First-principles data

In3(PO4)2 (space group I-43d) was studied in an optimally tuned hybrid with spin-orbit coupling, where its calculated energy band gap equals 5.8 eV. Ni2Mn3V3O12 (space group P1) was studied in r²SCAN+rVV10, where its magnetization M equals 0.6 μB per atom. orthorhombic Ga2NiEu (space group Cmcm) was studied in r2SCAN, where its mass density equals 7.72 g/cm^3, its decomposition energy (negative if stable) equals 9 meV/atom, its cohesive energy per atom equals 3.68 eV atom⁻¹ and its N(EF) equals 0.75 per eV per atom. Within r2SCAN, monoclinic RhLiGe2O6 (space group C2/c) is found to have a magnetization M of 0.0 μB per atom. Li2CoGeO4 (space group Pc) was studied in r2SCAN, where its transport spin polarization for the optimal current direction equals 0.0 %, its maximum altermagnetic spin splitting equals 0.00 eV, its average altermagnetic spin splitting equals 0.000 eV and its E(lowest non-altermagnetic order) − E(lowest altermagnetic order) equals -4.0 meV per magnetic atom. CuAlSiSe4 (space group I-4) was studied in HSE06, where its calculated energy band gap equals 3.0 eV. Within r²SCAN+rVV10, orthorhombic NbSeBr (space group Imm2) is found to have a heat of formation of -1.1 eV atom⁻¹. Within r2SCAN, cubic FeTa (space group Pm-3m) is found to have a G of 84 GPa and an E-modulus of 223 GPa. In experiments on Ta0.5Fe0.5 (alloy, R-3m), the Young's modulus is 271 GPa (nanoindentation). Within r²SCAN+U, tetragonal FeK3O5 (space group I4/mcm) is found to have an average volume per atom of 17 A^3/atom. Within PBE, Li8Al4Te (space group R-3m) is found to have a mass density of 2.18 g/cm^3, a decomposition energy (negative if stable) of 55 meV/atom, a cohesive energy per atom of 2.57 eV atom⁻¹ and a N(EF) of 0.16 per eV per atom. rhombohedral MoTaMn2O6 (space group R3) was studied in HSE06, where its maximum atomic magnetic moment μ_max equals 4.18 μ_B, its saturation magnetisation μ_0M_s equals 0.71 T and its energy advantage of parallel spin alignment over the best alternative arrangement equals -101 meV per magnetic atom. Within vdW-DF3-opt2, rhombohedral zirconium nitride bromide (space group R-3m) is found to have an average volume per atom of 19 A^3/atom. Experiment gives ZrNBr (Pmmn) a volume of 21.37 Å³/atom (diffraction). rhombohedral MnNi3Na4O8 (space group R-3m) was studied in r2SCAN, where its mass density equals 4.75 g/cm^3, its decomposition energy (negative if stable) equals 8 meV/atom, its cohesive energy per atom equals 4.36 eV atom⁻¹ and its N(EF) equals 0.34 per eV per atom. monoclinic Ni3NaO6 (space group C2/m) was studied in r2SCAN, where its heat of formation equals -1.1 eV atom⁻¹. Cu4Fe5O9 (space group Pm) was studied in r²SCAN+U, where its average volume per atom equals 11 A^3/atom. RbAg2NbS4 (space group C2) was studied in r²SCAN+rVV10, where its mass density equals 3.93 g/cm^3, its decomposition energy (negative if stable) equals 55 meV/atom and its cohesive energy per atom equals 4.10 eV atom⁻¹.